Task: estimate the HISS result for Ti2AgIn (P4/mmm).
Answer: magnetic moment 0.50 μB/atom

Q: What does PET-OMAD-S (machine-learned potential) give for Ag2ZnSiS2Te2 (Fmm2)?
A: The formation energy is -0.25 eV/atom.

Task: estimate the HSE06 hybrid DFT result for HfZrRu2Sb2 (P-4m2, #115) (+2.4% axial strain along [110] at fixed cross-section).
Answer: calculated band gap 0.00 eV

Task: estimate the HSE06 hybrid DFT result for In2SrCl2Br2 (C2/m, #12).
Answer: calculated band gap 3.48 eV

Task: estimate the PET-MAD-S 1.6 (machine-learned potential) result for Cs2Y2CaMgSe6 (Amm2, #38).
Answer: shear modulus (Hill average) 13.64 GPa, Young's modulus (Hill average) 33.90 GPa, Poisson's ratio (Hill average) 0.243, longitudinal speed of sound in a polycrystal 3.138 km/s, transverse speed of sound in a polycrystal 1.829 km/s and elastic Debye temperature 187.7 K

Q: What does r2SCAN meta-GGA give for Al2S2Se (Cc) (on the lattice of Ga2S2Se) (remark: without LO-TO splitting)?
A: The highest zone-center phonon is 504 cm-1.

Task: estimate the r2SCAN meta-GGA result for Ba2ZnH6 (P-3m1, #164) (+2.4% biaxial (0001) strain at constant perpendicular cell length).
Answer: static dielectric constant 17.3

Q: What does SevenNet-0 (machine-learned potential) give for Ca3Zn2P4 (C2/m)?
A: The formation energy is -0.90 eV/atom.

Q: What does MACE-MPA-0 (machine-learned potential) give for powellite (calcium molybdate) (+2% (110) biaxial strain)?
A: The volume is 14.1 Å³/atom.
As measured, unstrained CaMoO4 (I41/a) has a volume of 12.99 Å³/atom (298 K, diffraction).

Task: estimate the CHGNet 0.3.0+D3(BJ) (machine-learned potential) result for Sc3GaO6 (Cmc21) (at 12 GPa).
Answer: volume 10.4 Å³/atom

Q: What does r2SCAN meta-GGA give for half-Heusler HfPtGe (P = 5 GPa)?
A: The lattice constant a is 6.070 Å, the density is 13.25 g/cm³, the mean distance to the nearest neighbour is 2.628 Å, the shortest distance from Ge to its first shell of neighbours is 2.628 Å, the longest distance from Ge to its first shell of neighbours is 2.628 Å and the change in volume is -2.773 %.

Task: estimate the r2SCAN meta-GGA result for NiAs-type ScTe (P63/mmc) (+2% biaxial strain in the (11-20) plane).
Answer: lowest optical phonon at the zone centre (negative if imaginary) 112.8 cm⁻¹

Q: What does SCAN give for lanthanum yttrium oxide (P3m1, #156)?
A: The calculated band gap is 4.46 eV.

Q: What does LAK give for CaCu5-type SrPt5 (+2.4% (10-10) biaxial strain)?
A: The density of states within about 0.2 eV of the Fermi level is 0.593 states/eV per atom.

Task: estimate the BLYP result for LaZnPN (R3m, #160).
Answer: density of states within about 0.2 eV of the Fermi level 1.075 states/eV per atom and mean Fermi velocity 2.038 10⁵ m/s

Q: What does r2SCAN+D3(BJ) give for NbMoSe3Te (P3m1) (-3% biaxial strain in the (0001) plane, other dimensions held)?
A: The lowest optical phonon at the zone centre (negative if imaginary) is 27.34 cm⁻¹.

Task: estimate the r2SCAN meta-GGA result for beryllium telluride (F-43m, #216) (-1.5% strain applied along the [001] axis).
Answer: volume 22.5 Å³/atom

Q: What does HSE06 hybrid DFT give for Zn5NiO6 (C2/m)?
A: The formation energy is -1.42 eV/atom.

Q: What does DFT (PBEsol) give for tricalcium tungstate (C2/m, #12) (-1.5% strain applied along the [100] axis) (remark: without LO-TO splitting)?
A: The highest zone-center phonon is 812 cm-1.
When unstrained Ca3WO6 (P21/c) is measured, the highest zone-centre phonon is 811 cm⁻¹ (powder, Raman).

Task: estimate the DFT-LDA result for ScAu5 (F-43m).
Answer: volume 17.8 Å³/atom

Q: What does rVV10 give for 1T-chromium ditelluride (P-3m1, #164) (remark: without LO-TO splitting)?
A: The highest zone-center phonon is 218 cm-1.

Task: estimate the v2-sregTM result for Ra2LuBiO6 (Fm-3m, #225).
Answer: electron effective mass 0.28 m_e

Task: estimate the PBEsol+DMFT result for FeNi2Te3 (R-3c).
Answer: calculated band gap 0.00 eV

Q: What does r2SCAN+SOC give for Cu5Ge (C2/m, #12)?
A: The density of states within about 0.2 eV of the Fermi level is 0.294 states/eV per atom.

Task: estimate the SevenNet-l3i5 (machine-learned potential) result for yttrium sulfide fluoride (P4/nmm, #129).
Answer: volume 19.3 Å³/atom
Measurements on YSF (P63/mmc) find a volume of 19.75 Å³/atom (diffraction).

Task: estimate the r2SCAN meta-GGA result for MgZn2In2Se6 (P1).
Answer: volume 26.5 Å³/atom

Task: estimate the r2SCAN meta-GGA result for calcium fluoroberyllate (I41/a, #88) ([110]–[001] shear strain: +3.6%).
Answer: static dielectric constant 7.0

Task: estimate the r2SCAN meta-GGA result for Ni5Sb (Cmmm, #65).
Answer: density of states within about 0.4 eV of the Fermi level 1.260 states/eV per atom

Task: estimate the DFT (PBEsol) result for CaLaAuCu (Amm2, #38).
Answer: density of states within about 0.2 eV of the Fermi level 0.735 states/eV per atom, mean Fermi velocity 3.921 10⁵ m/s, shear modulus (Hill average) 20.36 GPa, Young's modulus (Hill average) 54.45 GPa, Poisson's ratio (Hill average) 0.337 and longitudinal speed of sound in a polycrystal 3.341 km/s

Q: What does HSE06 hybrid DFT give for zinc-blende Si0.5Ge0.5 (remark: doubtful: it includes the strain energy of another functional's geometry)?
A: The formation energy is 0.02 eV/atom.

Task: estimate the PET-MAD-S 1.6 (machine-learned potential) result for WRu3Si4 (R3, #146) ([11-20]–[1-100] shear strain: +1.5%).
Answer: energy relative to the unstrained cell 0.969 meV/atom and shear stress 1.497 GPa

Task: estimate the r2SCAN meta-GGA result for Au3Cu5 (Cmmm, #65) (P = 12 GPa).
Answer: calculated band gap 0.00 eV